Calculated properties

Formula & Space group & Functional & Result & observed \\
\hline
SnRhTb & No. 189 & r²SCAN & E$_f$ -0.97 eV per atom & - \\
Ni$_3$Sb & No. 59 & r²SCAN & mean atomic volume 12.5 Å³/atom & volume 13.02 Å³/atom (diffraction) \\